First-principles data

SevenNet-0 (machine-learned potential) gives KSrFe4As4 (C2/m) (+0.5% uniaxial strain along [001]) an energy relative to the unstrained cell of 0.114 meV/atom and a uniaxial stress, positive in tension of 0.391 GPa.
In the lab, PtP2 (Pa-3) shows a volume of 15.40 Å³/atom (diffraction). r2SCAN gives pyrite-type platinum diphosphide (Pa-3) a volume of 15.6 Å³/atom.
rev-vdW-DF2 predicts that MoReSn2S8 (Pmm2) (+0.5% uniaxial strain along [001]) has a density of states within about 0.4 eV of the Fermi level of 0.342 states/eV per atom, an energy relative to the unstrained cell of 0.171 meV/atom and a uniaxial stress, positive in tension of 0.564 GPa.
r2SCAN predicts that Ta3VN4O4 (Cm) (+3% uniaxial strain along [010]) has a longest distance from Ta to its first shell of neighbours of 2.271 Å and a mean transverse strain of -0.810 %.
PBEsol predicts that MgSnO2 (P21/m) has a theoretical smallest direct gap of 2.288 eV.
PBEsol gives zinc-blende tantalum monocarbide (remark: without LO-TO splitting) a highest zone-center phonon frequency of 650 cm-1.
PBE gives Co2Pt2PdNi (C2/m) (+1% biaxial strain in the (001) plane, other dimensions held) a theoretical band gap of 0.00 eV.
When unstrained ZnSiO3 (C2/c) is measured, the volume is 11.05 Å³/atom (diffraction). PET-OMat-S (machine-learned potential) gives zinc metasilicate (ZnSiO3) (C2/m) (-1.5% uniaxial strain along [010]) a volume of 9.7 Å³/atom.
PBE predicts that NiCoSi4 (R-3m) has a volume of 13.0 Å³/atom.
MACE-MPA-0 (machine-learned potential) gives Fe2Au3Ni3 (P-4m2) a lowest optical phonon at the zone centre (negative if imaginary) of 66.31 cm⁻¹.
PBE predicts that zirconium oxide (ZrO2) (P42/nmc) (+3.6% biaxial strain in the (001) plane) has a strain normal to the (001) plane of -1.216 %.
MACE-MPA-0 (machine-learned potential) predicts that Mn5CdTe (P4/mmm) has a formation energy of 0.35 eV/atom.
PBEsol gives IrPt (Pm-3m) a density of 21.67 g/cm³, a mean distance to the nearest neighbour of 2.681 Å, a lattice constant a of 3.096 Å and a mean distance from the Ir site to its 8 nearest neighbours of 2.681 Å.
PBE+D3(BJ) gives TaSSe (P-6m2) (remark: without LO-TO splitting) a highest zone-center phonon frequency of 387 cm-1.
PBEsol predicts that niobium digermanide (NbGe2) (Cmcm) (remark: doubtful: it includes the strain energy of another functional's geometry) has an energy relative to the Fddd structure of 135.5 meV/atom.
PBE predicts that ordered W0.75Mo0.25O3 (P4) (-3% uniaxial strain along [001], other dimensions held) has an energy relative to the unstrained cell of 6.706 meV/atom and a uniaxial stress, positive in tension of -5.350 GPa.
Measurements on GaAlO3 (alloy, R-3c) find a band gap of 6.45 eV (film, XPS energy-loss onset). GW (G₀W₀@PBE) predicts that GaAlO3 (P21) has a theoretical band gap of 5.98 eV.
WC gives α-lithium metaaluminate (R-3m) (+1% biaxial strain in the (0001) plane) an energy relative to the unstrained cell of 2.402 meV/atom and a mean in-plane stress, positive in tension of 4.563 GPa.
Measurements on NbP (tetragonal, I41md) find a density of 6.5 g/cm³ (298 K). LDA gives niobium monophosphide (NbP) (Fm-3m) a density of 6.585 g/cm³, a mean distance to the nearest neighbour of 2.500 Å, a lattice constant a of 4.999 Å and a mean distance from the P site to its 6 nearest neighbours of 2.500 Å.
PET-OMat-S+D3(BJ) (machine-learned potential) predicts that InBAlN3 (P21) has a shear modulus (Hill average) of 128.9 GPa, a Young's modulus (Hill average) of 322.2 GPa, a Poisson's ratio (Hill average) of 0.250, a longitudinal speed of sound in a polycrystal of 8.438 km/s, a transverse speed of sound in a polycrystal of 4.872 km/s and an elastic Debye temperature of 749.5 K.
Experimentally, unstrained SiO2 (P6222) has a volume of 13.23 Å³/atom (diffraction). MACE-MPA-0 (machine-learned potential) gives silicon dioxide (SiO2) (P6222) (+3% biaxial strain in the (10-10) plane) a volume of 14.4 Å³/atom.
PBE+rVV10L gives AuScAsCl (P3m1) (on the lattice of AuInAsCl) (remark: doubtful) a density of states within about 0.2 eV of the Fermi level of 0.694 states/eV per atom and a mean Fermi velocity of 1.417 10⁵ m/s.
PBEsol gives TiSi3C4 (P-4m2) a lattice constant a of 3.127 Å, a lattice constant c of 8.982 Å, a density of 3.406 g/cm³ and a mean distance to the nearest neighbour of 1.907 Å.
PBE0 predicts that GeZrO4 (P-4m2) has a theoretical band gap of 3.29 eV.
WC predicts that PtCoNi6 (P4/mmm) has a density of states within about 0.2 eV of the Fermi level of 1.439 states/eV per atom, a spin polarisation near the Fermi level of -70.53 % and a largest spin moment on one atom of 1.799 μB.
PBE predicts that HfZr3S8 (P-4m2) has a formation energy of -1.33 eV/atom.
PBE gives ordered In0.5Al0.5Sb (P3m1) (+1.2% biaxial strain in the (0001) plane) an energy relative to the unstrained cell of 2.778 meV/atom and a mean in-plane stress, positive in tension of 1.095 GPa.
As measured, InN (P63mc) at ambient pressure has a band gap of 0.7 eV (300 K, direct). revPBE predicts that rock-salt indium(III) nitride (Fm-3m) (at 10 GPa) (remark: doubtful: the gap is so narrow that the bands may be crossed or inverted) has a theoretical smallest direct gap of 1.011 eV.
r2SCAN predicts that MgCd2SnO4 (P3m1) (on the lattice of MgCd2ZnO4) has a density of states within about 0.2 eV of the Fermi level of 0.122 states/eV per atom.
Experiment gives unstrained Gd2CuO4 (tetragonal, I4/mmm) a = 3.89, c = 11.85 Å. PBE predicts that Gd2CuO4 (I4/mmm) (+3% biaxial strain in the (001) plane) has a lattice constant a of 4.030 Å, a lattice constant c of 11.81 Å, a density of 7.657 g/cm³, a mean distance to the nearest neighbour of 2.190 Å, a shortest distance from Cu to its first shell of neighbours of 2.015 Å and a longest distance from Cu to its first shell of neighbours of 2.015 Å.
PBEsol predicts that Th3Si2 (P4/mbm) (-1% biaxial strain in the (100) plane) has a theoretical band gap of 0.00 eV.
r²SCAN+D3(BJ) predicts that ordered Hf0.6Zr0.4STe (P3m1) (+0.5% biaxial strain in the (0001) plane) has a lattice constant a of 3.809 Å, a lattice constant c of 31.75 Å, a density of 6.312 g/cm³, a mean distance to the nearest neighbour of 2.686 Å, a shortest distance from Te to its first shell of neighbours of 2.851 Å and a longest distance from Te to its first shell of neighbours of 2.910 Å.